Simulation summary

Within DFT (PBE), rhombohedral Ga<sub>7</sub>Te<sub>10</sub> (R32) (biaxially strained by +2% in the (0001) plane) is found to have an out-of-plane strain normal to (0001) of -0.591 %.

In experiments on Al2O3 (R-3c), the highest zone-centre phonon is 751 cm⁻¹ (corundum, ceramic, Raman backscattering). Within DFT (PBE), alpha-Al2O3 (R-3c) (remark: without LO-TO splitting) is found to have a top zone-centre optical mode of 720 cm⁻¹.